DFT results

[PBEsol] willemite-II trisilicon tetranitride, (111) biaxial strain, ε = +2.4%: unit-cell parameter a = 6.540 Å, mass density = 3.334 g/cm^3, mean nearest-neighbour (NN) spacing = 1.761 Å, distance from nitrogen to the closest atom in its first coordination shell = 1.758 Å, largest N–ligand distance in the first coordination shell = 1.781 Å, lattice strain Δd/d0 of the (111) planes = -0.988 % [lab value: unstrained Si3N4 (β, P63/m): density = 3200 kg/m³, or 3.2 g/cm³]
[PBEsol] CoPt3Cu2 (P3m1, no. 156), (11-20) biaxial strain, ε = -4.5%: unit-cell parameter a = 2.629 Å, c = 12.27 Å, mass density = 16.67 g/cm^3, mean nearest-neighbour (NN) spacing = 2.466 Å, distance from cobalt to the closest atom in its first coordination shell = 2.385 Å, largest Co–ligand distance in the first coordination shell = 2.826 Å
[PBEsol] ScRuP (P-62m): unit-cell parameter a = 6.485 Å, c = 3.605 Å, mass density = 6.716 g/cm^3, mean nearest-neighbour (NN) spacing = 2.510 Å
[PBE+U] YCo3B4O12 (R32): unit-cell parameter a = 9.345 Å, c = 7.319 Å
[PBE] PtNiGeSi (Pm), -0.5% biaxial strain in the (010) plane: unit-cell parameter a = 5.446 Å, unit-cell edge length b = 3.577 Å, c = 5.968 Å, mass density = 10.13 g/cm^3, mean nearest-neighbour (NN) spacing = 2.381 Å, distance from platinum to the closest atom in its first coordination shell = 2.435 Å
[PBEsol] antiperovskite Co3SnC (Pm-3m, no. 221), ferromagnetic: unit-cell parameter a = 3.800 Å, mass density = 9.309 g/cm^3, mean nearest-neighbour (NN) spacing = 2.057 Å [lab value: Co3SnC (Pm-3m): a = 3.805 Å]
[PBEsol] K2PtC2 (P-3m1, no. 164), (11-20) biaxial strain, ε = +4.5%: unit-cell parameter a = 5.215 Å, c = 5.415 Å, mass density = 4.029 g/cm^3, mean nearest-neighbour (NN) spacing = 2.123 Å, distance from platinum to the closest atom in its first coordination shell = 2.062 Å, largest Pt–ligand distance in the first coordination shell = 2.062 Å [lab value: unstrained K2PtC2 (P-3m1): a = 5.123 Å (298 K, neutron powder diffraction)]
[PBEsol] Ga2AlN3 (P3m1, no. 156), (0001) biaxial strain, ε = -0.5%: unit-cell parameter a = 3.143 Å, c = 15.41 Å, mass density = 5.254 g/cm^3, mean nearest-neighbour (NN) spacing = 1.916 Å, distance from aluminum to the closest atom in its first coordination shell = 1.895 Å, largest Al–ligand distance in the first coordination shell = 1.908 Å
[r²SCAN] PbHgTe2 (R-3m, no. 166), external pressure of 3 GPa: unit-cell parameter a = 4.399 Å, c = 21.25 Å, mass density = 9.272 g/cm^3, mean nearest-neighbour (NN) spacing = 3.067 Å, distance from tellurium to the closest atom in its first coordination shell = 3.037 Å, largest Te–ligand distance in the first coordination shell = 3.159 Å
[PBEsol] ordered In0.5Ga0.5As (P3m1, no. 156), (11-20) biaxial strain, ε = +1.5%: unit-cell parameter a = 4.184 Å, c = 6.954 Å, mass density = 5.335 g/cm^3, mean nearest-neighbour (NN) spacing = 2.527 Å, distance from indium to the closest atom in its first coordination shell = 2.598 Å, largest In–ligand distance in the first coordination shell = 2.663 Å
[PBE] KLaZr2O6 (Pmma, no. 51), (001) biaxial strain, ε = -0.75%: unit-cell parameter a = 5.796 Å, unit-cell edge length b = 8.274 Å, c = 5.869 Å, mass density = 5.385 g/cm^3, mean nearest-neighbour (NN) spacing = 2.184 Å, distance from oxygen to the closest atom in its first coordination shell = 2.057 Å
[PBE] cubic stannic oxide (Pa-3, no. 205), external pressure of 8 GPa: unit-cell parameter a = 5.093 Å, mass density = 7.579 g/cm^3, mean nearest-neighbour (NN) spacing = 2.080 Å, distance from oxygen to the closest atom in its first coordination shell = 2.080 Å, largest O–ligand distance in the first coordination shell = 2.080 Å, volume change = -3.677 % [lab value: SnO2 (tetragonal, P42/mnm) at ambient pressure: density = 6.9 g/cm³]
[PBE+D3(BJ)] MoSTe (R3m, no. 160), (0001) biaxial strain, ε = -3%: unit-cell parameter a = 3.223 Å, c = 19.45 Å, mass density = 7.279 g/cm^3, mean nearest-neighbour (NN) spacing = 2.495 Å, distance from molybdenum to the closest atom in its first coordination shell = 2.394 Å, largest Mo–ligand distance in the first coordination shell = 2.697 Å
[rev-vdW-DF2] FeBN2 (P-6m2, no. 187): unit-cell parameter a = 2.822 Å, c = 6.191 Å, mass density = 3.681 g/cm^3, mean nearest-neighbour (NN) spacing = 1.630 Å
[PBE] HfTi2O6 (C222), at 2 GPa: unit-cell parameter a = 5.747 Å, unit-cell edge length b = 10.23 Å, c = 6.433 Å, mass density = 3.251 g/cm^3, mean nearest-neighbour (NN) spacing = 1.822 Å, distance from titanium to the closest atom in its first coordination shell = 1.806 Å
[PBEsol] wurtzite boron nitride: unit-cell parameter a = 2.542 Å, c = 4.205 Å, mass density = 3.502 g/cm^3, mean nearest-neighbour (NN) spacing = 1.560 Å, distance from nitrogen to the closest atom in its first coordination shell = 1.560 Å, largest N–ligand distance in the first coordination shell = 1.575 Å [lab value: a = 2.55, c = 4.215 Å (wurtzite (B4), X-ray powder diffraction), density = 3.48 g/cm³ (wurtzite, 300 K)]
[PBEsol] NaLaZn2Cd2P4 (Pm), +2% uniaxial strain along [010]: unit-cell parameter a = 6.965 Å, unit-cell edge length b = 4.240 Å, c = 7.117 Å, mass density = 5.067 g/cm^3, mean nearest-neighbour (NN) spacing = 2.589 Å, distance from cadmium to the closest atom in its first coordination shell = 2.535 Å
[PBE] Sc5Cr2C7 (Cmmm): unit-cell parameter a = 7.562 Å, unit-cell edge length b = 13.62 Å, c = 3.199 Å
[PBE+U] Ho2Gd3Sn3 (P63/mcm, no. 193): unit-cell parameter a = 9.043 Å, c = 6.569 Å
[PBEsol] LaPt2GeSi (Pmm2, no. 25), (100) biaxial strain, ε = +4.5%: unit-cell parameter a = 4.133 Å, unit-cell edge length b = 4.518 Å, c = 10.36 Å, mass density = 10.81 g/cm^3, mean nearest-neighbour (NN) spacing = 2.638 Å, distance from silicon to the closest atom in its first coordination shell = 2.452 Å
[PBE] DyV2Fe10 (Immm, no. 71): unit-cell parameter a = 4.674 Å, unit-cell edge length b = 8.417 Å, c = 8.495 Å
[PBEsol] Al2NBr (R3m, no. 160), external pressure of 1 GPa: unit-cell parameter a = 3.190 Å, c = 24.30 Å, mass density = 3.441 g/cm^3, mean nearest-neighbour (NN) spacing = 2.226 Å, first-shell ⟨d⟩ at the Al site = 2.901 Å
[PBE] LiCuIn2Se4 (I-4, no. 82), (001) biaxial strain, ε = -1.2%: unit-cell parameter a = 5.857 Å, c = 12.06 Å, mass density = 4.942 g/cm^3, mean nearest-neighbour (NN) spacing = 2.502 Å, distance from selenium to the closest atom in its first coordination shell = 2.440 Å, largest Se–ligand distance in the first coordination shell = 2.640 Å
[PBEsol] ordered BiTe0.25Se0.75 (R-3m, no. 166), (0001) biaxial strain, ε = +2%: unit-cell parameter a = 4.708 Å, c = 35.45 Å, mass density = 8.788 g/cm^3, mean nearest-neighbour (NN) spacing = 3.071 Å, distance from tellurium to the closest atom in its first coordination shell = 3.207 Å, largest Te–ligand distance in the first coordination shell = 3.207 Å